DFT results

Compound	Space group	Case	Theory	Remark	Result	experiment
SrB2O4	P21/c	-	r2SCAN meta-GGA	-	high-frequency dielectric constant ε_∞ 2.90; lowest optical phonon frequency at Γ 88 cm^-1; highest Γ-point phonon frequency including LO–TO splitting 1221 cm^-1	-
ErBO3	P-1	-	PBE0	-	average volume per atom 9.9 Å³ per atom	ErBO3 (C2/c): volume = 10.79 Å³/atom (293 K, diffraction)
YW2O6	Pmc21	-	r²SCAN, for the best-conducting or the mean polarisation	above a zero of ε1 at 0.86 eV that is too damped to count	lowest plasmon excitation energy (polarization-averaged or polarized along the best-conducting direction) 2.84 eV	-
LiIn4AlS8	F-43m	-	r2SCAN meta-GGA	-	average volume per atom 21.6 Å³ per atom	-
LiGaSi2As4(100) slab	I-42m	-	r2SCAN meta-GGA	-	E_vac − E_VBM 4.71 eV	-
ternary skutterudite Ge3Ir2S3(10-14) slab	R-3	-	r²SCAN+rVV10	-	surface energy γ 1.56 J m⁻²	-
AgGaGe2P4	I-4	temperature: 300, grain: 50	Boltzmann equation in r²SCAN	-	direction-averaged lattice contribution to the thermal conductivity at room temperature from Boltzmann transport theory at the r2SCAN level 18.81 W/mK; lowest directional κ_L at room temperature (r2SCAN, phonon BTE) 16.97 W/mK; κ_L anisotropy (max/min) at room temperature from the r²SCAN phonon BTE 1.16; mean relative phonon linewidth at room temperature (BTE, r2SCAN) 0.54 %; wave-like tunneling fraction of the lattice thermal conductivity at room temperature from the Boltzmann transport equation with r2SCAN 0.40 %; direction-averaged κ_L (r2SCAN, 300 K, 50 nm grains) 5 W/mK	-
NiPd(BO3)2(10-17) slab	R-3	-	r²SCAN+U	may be polar	surface energy γ 1.32 J m⁻²	-
Na3LiBe2F8	C2/m	-	r2SCAN meta-GGA	-	net magnetization 0.00 μB per atom	-
ZrMo2O8	C2/m	-	vdW-DF3-opt2	-	average volume per atom 14.8 Å³ per atom	ZrMo2O8 (C2/c): volume = 13.00 Å³/atom (diffraction)
CaNiCo2O6	Pnma	-	r²SCAN+rVV10	-	average volume per atom 9.5 Å³ per atom	-
BiMgSeI3	P3m1	-	r²SCAN with spin-orbit coupling	-	valence-band-edge spin splitting calculated with r²SCAN 82 meV; r²SCAN spin-splitting energy ΔE at the CBM 275 meV; linear spin-splitting coefficient at the conduction band minimum (r2SCAN) 2.09 eV Å; proportion of Rashba-type spin texture at the CB edge calculated with r²SCAN 100 %; single-axis share of the spin texture at the conduction band minimum in r²SCAN 50 %	-
LiMgBr3	R-3	-	r²SCAN+rVV10	-	formation energy from the elements -1.70 eV per atom	-
Y2Mn3Fe	R-3m	-	r2SCAN meta-GGA	-	bulk modulus 59 GPa	-
In2AlN3	Cmc21	-	r²SCANh, of the electrons alone, at long wavelengths	-	double refraction 0.022; refraction index 2.385	-
CsBaBi	Pnma	temperature: 300	r2SCAN meta-GGA	-	lattice thermal conductivity κ_L in the c direction at room temperature from the phonon BTE with the r2SCAN functional 0.64 W/mK	-
Cu2MgHfO4	Pnnm	temperature: 300, mass of: Hf, mass: 24.3	Boltzmann equation in r²SCAN+U, with Hf's mass set to 24.3	-	fraction of κ_L due to wave-like tunneling at room temperature from the r2SCAN+U Boltzmann transport equation with one element's atomic mass altered 3.81 %; four-phonon scattering fraction for heat-carrying phonons at room temperature (BTE, r2SCAN+U, one element's mass changed) 13.5 %; mean free path Λ_50 at which the normalised cumulative κ_lat reaches 0.5 (r²SCAN+U BTE, one element's mass modified, T = 300 K) 25.7 nm; κ_lat(300 K) along the a axis from the BTE with r2SCAN+U force constants and mass substitution on one element 16.01 W/mK; b-axis lattice thermal conductivity κ_l at room temperature from Boltzmann transport theory in r2SCAN+U, with one element assigned a different mass 10.04 W/mK; r²SCAN+U Boltzmann transport lattice thermal conductivity κ_lat along c at room temperature with one element assigned a different mass 10.77 W/mK	-
HfZrRuPtSnTe(112) slab	Pmm2	-	r2SCAN meta-GGA	may be polar	surface energy γ 1.62 J m⁻²	-
BSb3N	P321	wavelength: 633, thickness: 10	r2SCAN meta-GGA	-	CIELAB yellow-blue coordinate b* 8; chroma 8; flat-surface absorptance averaged over the solar spectrum 27 %; luminous transmittance in daylight (10 nm film) 24 %; hyperbolic bandwidth 0.00 eV; reflectivity difference ΔR between polarisations at λ = 633 nm 7 points	-
CdTa2O6	R3	-	r²SCANh	-	high-frequency dielectric constant ε_∞ 4.77; lowest optical phonon frequency at Γ 63 cm^-1; highest Γ-point phonon frequency including LO–TO splitting 970 cm^-1	-
TiGeO4	Cmmm	-	GLLB-SC	-	calculated difference between the direct and fundamental band gaps (GLLB-SC) 0.00 eV	-
Ca3FeSb	Pm-3m	-	r²SCAN, from the optical spectrum	-	Drude plasma frequency 3.31 eV	-
ScThS3	Cmcm	-	r²SCAN+rVV10	-	net magnetization 0.00 μB per atom	-
LuMoC2	P63/mmc	-	DFT (PBEsol)	-	G 138 GPa; Young's modulus E 350 GPa	-
Cu2GaAl3	P-4m2	-	r2SCAN meta-GGA	-	spin polarization of the current (negative for minority spin) 0.00 %; ω_p,min over all directions 7.65 eV; maximum plasma frequency over all directions 8.16 eV; product of bulk resistivity and electron mean free path 9.7 10⁻¹⁶ Ω m²; ρλ along the best axis 9.3 10⁻¹⁶ Ω m²; ρ × λ (worst-case axis) 10.8 10⁻¹⁶ Ω m²	-
Fe2RuBe2Si3	P4/mmm	-	r2SCAN meta-GGA	-	crystallographic density D_x 6.33 g/cm3; ΔE vs. competing phases 83 meV atom⁻¹; cohesive energy 4.98 eV per atom; Fermi-level density of states 0.05 per eV per atom	-
YMoO3	Pnma	gap: HSE06, wavelength: 633, thickness: 200	an independent-particle absorption spectrum (r²SCAN+U, shifted to HSE06's gap)	-	calculated absorption onset relative to the band gap 0.30 eV; index of refraction n for 633 nm light 2.34; refractive-index anisotropy at 633 nm 0.101	-
Hf2ReB2	P4/mbm	start: r²SCAN	G0W0 from r²SCAN	-	G0W0 electron lifetime at 2 eV 17.4 fs; G0W0 electron inelastic mean free path at 2 eV 6.9 nm; quasihole lifetime at 2 eV from one-shot GW 7.7 fs; inelastic mean free path (IMFP) of 2 eV holes from G₀W₀ 2.0 nm; G0W0 electron inelastic mean free path at 5 eV 1.5 nm	-
Pt3SnO8	P2/m	temperature: 300, mass of: Pt, mass: 118.7	Boltzmann equation in r²SCAN, with Pt's mass set to 118.7	-	r2SCAN Boltzmann-transport lattice thermal conductivity κ_lat at room temperature, averaged over x, y and z, with the mass of one element artificially changed 38.41 W/mK; largest principal value of the r2SCAN BTE lattice thermal conductivity tensor at room temperature with the mass of one element artificially altered 46.96 W/mK; lattice thermal conductivity along the least conductive direction at room temperature (BTE, r2SCAN, one element's atomic mass modified) 33.00 W/mK; ratio of maximum to minimum directional lattice thermal conductivity at room temperature from the Boltzmann transport equation with r2SCAN and an altered atomic mass for one element 1.42; mean phonon thermal conductivity of the isotopically pure crystal at room temperature from the Boltzmann transport equation in r2SCAN, with the mass of one element altered 39.24 W/mK; mean relative phonon linewidth at room temperature (BTE, r2SCAN, one element's mass changed) 0.52 %	-
HgWAsPSe2	P3m1	-	r²SCAN+rVV10	-	net magnetization 0.00 μB per atom	-
ScPtZn	Cmcm	-	r2SCAN meta-GGA	-	bulk resistivity at room temperature 14.6 μΩ cm	-
ZnGaON	P3m1	-	r2SCAN meta-GGA	-	G 77 GPa; Young's modulus E 202 GPa	-